* Pt2S2SeTe in P3m1, Ga substituting for Pt (next to 3 S and 3 Te), 12.5% Ga: rev-vdW-DF2 (remark: doubtful: the average over energy may be far from the value at the Fermi level itself, and can even change the other way) average DOS within approximately ±0.4 eV of the Fermi level 0.271 states/eV per atom
* Sr2ZrRuO6 in I4/m: BLYP average DOS within approximately ±0.4 eV of the Fermi level 0.310 states/eV per atom, spin polarization near the Fermi level -78.40 %, largest single-site spin moment (m_max) 1.349 μB
* Pt₃S₂Se₄ in P3m1, No. 156, V_S[0] (site 1 of 2), 36-atom cell: optB88-vdW average DOS within approximately ±0.4 eV of the Fermi level 0.257 states/eV per atom
* MoTaS₄ in P-6m2, No. 187, V_Mo[0], 24-atom cell: DFT (LDA) average DOS within approximately ±0.4 eV of the Fermi level 0.694 states/eV per atom
* ZrTaSe₂Te₂ in P2/m, No. 10, Te_Ta[0], 24-atom cell: DFT-PBEsol average DOS within approximately ±0.4 eV of the Fermi level 0.445 states/eV per atom
* Nb₆AlGa in Pm-3, No. 200: DFT (LDA) average DOS within approximately ±0.4 eV of the Fermi level 1.240 states/eV per atom
* InGaB₆Sb₈ in Amm2, No. 38: DFT-PBE average DOS within approximately ±0.4 eV of the Fermi level 0.083 states/eV per atom, mixing energy relative to InB₃Sb₄ and GaB₃Sb₄ in the Pmm2 structure 7.574 meV per atom
* LuThAl₆ in P-6m2, No. 187, Cᵢ[0], 24-atom cell: DFT (LDA) average DOS within approximately ±0.4 eV of the Fermi level 0.430 states/eV per atom
* TaP₄ in C2/c, No. 15, V_P[0] (next to 2 P and 2 Ta), 30-atom cell: DFT-PBEsol average DOS within approximately ±0.4 eV of the Fermi level 0.395 states/eV per atom
* SnPtSe₄ in P-3m1, No. 164, P_Se (next to 3 Pt), 1 in 16: DFT-PBE average DOS within approximately ±0.4 eV of the Fermi level 0.252 states/eV per atom
* L12 AgPd₃: DFT (r2SCAN) average DOS within approximately ±0.4 eV of the Fermi level 0.907 states/eV per atom
* TiTaC₂ in R-3m, No. 166, W_Ta, 1 in 8: DFT (r2SCAN) average DOS within approximately ±0.4 eV of the Fermi level 0.284 states/eV per atom
* ZrSi2 in Cmcm, Ge substituting for Si (next to 4 Si and 4 Zr), 25% Ge: DFT (r2SCAN) average DOS within approximately ±0.4 eV of the Fermi level 0.238 states/eV per atom
* BaTaO3 in Pm-3m: DFT-PBE average DOS within approximately ±0.4 eV of the Fermi level 0.230 states/eV per atom
* Pt8Ge3Si5 in Pm, neutral N interstitial, 32-atom cell: DFT-PBE average DOS within approximately ±0.4 eV of the Fermi level 0.272 states/eV per atom
* IrCo2 in P-3m1, under -0.8% of biaxial strain in the (0001) plane: WC average DOS within approximately ±0.4 eV of the Fermi level 1.077 states/eV per atom, spin polarization near the Fermi level -19.15 %, largest single-site spin moment (m_max) 1.693 μB
* PtAs in P6₃/mmc, No. 194: DFT (LDA) average DOS within approximately ±0.4 eV of the Fermi level 0.488 states/eV per atom
* SnGeSi in P3m1, neutral Si-on-Sn antisite (next to 1 Ge and 3 Si), 24-atom cell: optB88-vdW (remark: doubtful) average DOS within approximately ±0.4 eV of the Fermi level 0.051 states/eV per atom
* Ta₃Co₈Al in C2/m, No. 12: DFT-PBE average DOS within approximately ±0.4 eV of the Fermi level 0.700 states/eV per atom
* LiSc2Pt in Fm-3m: DFT (r2SCAN) average DOS within approximately ±0.4 eV of the Fermi level 0.598 states/eV per atom
* Ca₆Cu₃Al₁₉Sn₂ in P2, No. 3, far pair: DFT (r2SCAN) average DOS within approximately ±0.4 eV of the Fermi level 0.250 states/eV per atom
* half-Heusler LuPtBi, Ni_Pt, 25% Ni: DFT-PBE average DOS within approximately ±0.4 eV of the Fermi level 0.110 states/eV per atom
* Ru3MnO8 in C2/m, neutral H interstitial, 24-atom cell: BLYP average DOS within approximately ±0.4 eV of the Fermi level 0.568 states/eV per atom, spin polarization near the Fermi level 6.27 %, total spin magnetic moment of the cell 3.589 μB, largest single-site spin moment (m_max) 2.519 μB
* NiCr₂O₄ in Fd-3m, No. 227: WC average DOS within approximately ±0.4 eV of the Fermi level 0.501 states/eV per atom, spin polarization near the Fermi level 99.55 %, largest single-site spin moment (m_max) 2.651 μB; vs measured: NiCr2O4 (Fddd): ordered moment 1.83 μB (for Ni, 2 K, neutron powder diffraction)
* KCd₁₃ in Fm-3c, No. 226, Al_Cd (12-fold site), 1 in 26: DFT-PBEsol (remark: doubtful: the k-mesh, or the interpolation on it, may be too coarse) average DOS within approximately ±0.4 eV of the Fermi level 0.210 states/eV per atom
* Ni2GaAl in Fm-3m: DFT (r2SCAN) average DOS within approximately ±0.4 eV of the Fermi level 0.449 states/eV per atom
* AlAg in P4/mmm: DFT-PBE average DOS within approximately ±0.4 eV of the Fermi level 0.314 states/eV per atom
* Mg2In in P-62m, Au substituting for Mg (12-fold site), 5.56% Au: DFT-PBEsol average DOS within approximately ±0.4 eV of the Fermi level 0.376 states/eV per atom
* Sc₄Ir₇Si₆ in Im-3m, No. 229: DFT (LDA) average DOS within approximately ±0.4 eV of the Fermi level 0.445 states/eV per atom
* SnCuO2 in P4mm, Cd substituting for Cu, 1 in 8: DFT (LDA) (remark: doubtful) average DOS within approximately ±0.4 eV of the Fermi level 0.373 states/eV per atom
* LiBC₅ in Amm2, No. 38, Ni_Li, 25% Ni: DFT-PBE average DOS within approximately ±0.4 eV of the Fermi level 0.114 states/eV per atom, spin polarization near the Fermi level -36.68 %, total spin magnetic moment of the cell 0.615 μB, largest single-site spin moment (m_max) 0.489 μB
* SrCa in P4/mmm, No. 123: DFT (r2SCAN) average DOS within approximately ±0.4 eV of the Fermi level 1.160 states/eV per atom